{"formula": "LaVAl2", "sg": "P-1", "xc": "DFT (r2SCAN)", "V/N [Å3/atom]": 20.6}
{"formula": "Y2Ir3In", "sg": "R-3m", "xc": "DFT (r2SCAN)", "rigidity modulus [GPa]": 62, "Young modulus [GPa]": 166}
{"formula": "LiMn2F9", "sg": "P321", "xc": "DFT (r2SCAN)", "ΔE_f [eV per atom]": -2.73}
{"formula": "ZrC2N4", "sg": "Pbca", "xc": "r2SCAN+rVV10", "density [g/cc]": 4.31, "energy relative to the most stable decomposition products [meV/atom]": 48, "energy of cohesion [eV per atom]": 6.43}
{"formula": "Lu2Fe3Ru", "sg": "P63/mmc", "case": "double counting: fixed, kelvin: 600", "xc": "PBEsol+DMFT at 600 K with a fixed double counting, paramagnetic", "paramagnetic DMFT band gap [eV]": 0.0, "mass enhancement m*/m from DFT+DMFT": 2.20, "DMFT Sommerfeld coefficient C_el/T per formula unit [mJ/(mol K²)]": 62.8, "maximum single-axis long-lived local moment of the paramagnetic phase from DMFT [μB]": 1.00, "maximum instantaneous local moment along a single axis (DMFT) [μB]": 2.06}
{"formula": "La3Cu2O7", "sg": "Cmcm", "xc": "r2SCAN+U", "density [g/cc]": 7.11}
{"formula": "Cu9ZnTa4Ni2S16", "sg": "I-42m", "xc": "DFT (r2SCAN)", "density [g/cc]": 5.03, "energy relative to the most stable decomposition products [meV/atom]": 64, "energy of cohesion [eV per atom]": 4.60}
{"formula": "Zr4Mn6InGa", "sg": "P-3m1", "case": "double counting: fixed, bands: r2scan, kelvin: 600", "xc": "r2SCAN+DMFT at 600 K with a fixed double counting", "relative DMFT spectral weight of the magnetic ions at the poorer gap edge (taken as 0 for no gap or a gap set by a wide band) [%]": 0.00}
{"formula": "Ni2Pd3(103)", "sg": "I4/mmm", "xc": "DFT (r2SCAN)", "E_surf [J m⁻²]": 1.79}
{"formula": "SrSn2Se5", "sg": "Pccn", "xc": "DFT (r2SCAN)", "magnetic moment [μB/atom]": 0.00}
{"formula": "Ga2O (gallium suboxide)", "sg": "P-1", "xc": "DFT (r2SCAN)", "density [g/cc]": 5.42, "energy relative to the most stable decomposition products [meV/atom]": 51, "energy of cohesion [eV per atom]": 3.97, "DOS at the Fermi level [per eV per atom]": 0.11, "experimental value": "Ga2O (phase not stated): density 4.77 g/cm³"}
{"formula": "Ag2CrSi", "sg": "F-43m", "xc": "DFT (r2SCAN)", "remark": "the magnetic order is undecided", "highest magnetic moment on any atom [μB]": 3.62, "μ_0M_s [T]": 0.68, "magnitude of the spin polarization at the Fermi level [%]": 41, "energy advantage of parallel spin alignment over the best alternative arrangement [meV per magnetic atom]": 2}
{"formula": "Sb14B19N19Te14S7", "sg": "P3", "xc": "r2SCAN+rVV10", "density [g/cc]": 4.82, "energy relative to the most stable decomposition products [meV/atom]": 14, "energy of cohesion [eV per atom]": 5.01}
{"formula": "Li4Mn8Fe3GaO16", "sg": "P-4m2", "xc": "r2SCAN+U, by a search for non-collinear orders", "total magnetic moment allowing for noncollinear order [μB per formula unit]": 7.27}
{"formula": "Nb2O3 (niobium(III) oxide)", "sg": "C2/c", "case": "(110) face", "xc": "DFT (r2SCAN)", "work function Φ [eV]": 3.99}
{"formula": "Ga (gallium)", "sg": "R-3m", "xc": "the learned potential PET-MAD, at its own relaxed structure and not DFT's", "volume after relaxation with a machine learning potential [Å3/atom]": 19.09, "formation energy ΔE_f with structures relaxed and evaluated by a machine-learned interatomic potential [eV per atom]": 0.064, "MLIP energy above competing phases (MLIP-relaxed structures) [meV/atom]": 64, "experimental value": "Ga (Cmcm): volume 18.63 Å³/atom (220 K, diffraction)"}
{"formula": "CuMg2InTe4", "sg": "I-42m", "xc": "DFT (r2SCAN)", "magnetic moment [μB/atom]": 0.00}
{"formula": "Sc2Ir5AlB2", "sg": "P4/mbm", "xc": "DFT (r2SCAN)", "rigidity modulus [GPa]": 140, "Young modulus [GPa]": 354}
{"formula": "Ru2VO4F2", "sg": "C2/m", "xc": "r2SCAN+U", "V/N [Å3/atom]": 11.0}
{"formula": "Sr3MgGeP4", "sg": "P212121", "xc": "DFT (r2SCAN)", "magnetic moment [μB/atom]": 0.00}
{"formula": "YMg2O2(PO4)", "sg": "P212121", "xc": "r2SCAN+rVV10", "V/N [Å3/atom]": 11.5}
{"formula": "ordered Hg0.6Cd0.4Te", "sg": "C2", "xc": "r2SCAN+rVV10", "calculated E_g (direct) [eV]": 0.17}
{"formula": "CuCoF3", "sg": "P-1", "xc": "r2SCAN+U", "ΔE_f [eV per atom]": -1.93}
{"formula": "NiAgZnBi2", "sg": "P1", "xc": "r2SCAN+rVV10", "V/N [Å3/atom]": 22.8}